Formula  Symmetry  Theory  Result  experiment
BaCaPb  Pnma  HSE06  calculated E_gap 0.59 eV  -
Ti6Ga2B  P-62m  r2SCAN  bulk elastic modulus 140 GPa  -
K₂SnBr₆  P2₁/c  r2SCAN+rVV10  reaction energy for loss of bromine as a solid 0.88 eV/atom; mass fraction released as Br in the first step 23.6 %  -
BaSm₂CoO₅  Immm  HSE06  volume per atom 14.4 Å³/atom  volume = 14.54 Å³/atom (diffraction)